First-principles data

PBEsol predicts that CaAu3P2 [P63/mmc, hexagonal] has a cell volume per atom of 21.1 Å³/atom.
r²SCAN gives Nb2CN [R-3m, rhombohedral] a cell volume per atom of 11.1 Å³/atom.
r2SCAN+rVV10 gives CsNaTiO3 [Cmcm, orthorhombic] a cell volume per atom of 15.5 Å³/atom.
r2SCAN+rVV10 gives delta-aluminum oxyhydroxide [Pmn21, orthorhombic] a cell volume per atom of 7.0 Å³/atom. Experimentally, it has a volume of 7.05 Å³/atom (diffraction).
r2SCAN+rVV10 gives CsCaCl3 (cesium calcium chloride) [I4/mcm, tetragonal] a cell volume per atom of 30.9 Å³/atom.
r²SCAN predicts that PdGa2 [Fm-3m, cubic] has a cell volume per atom of 17.3 Å³/atom.
r²SCAN predicts that Ti3Mo2Si3N [P63/mcm] has a cell volume per atom of 13.4 Å³/atom.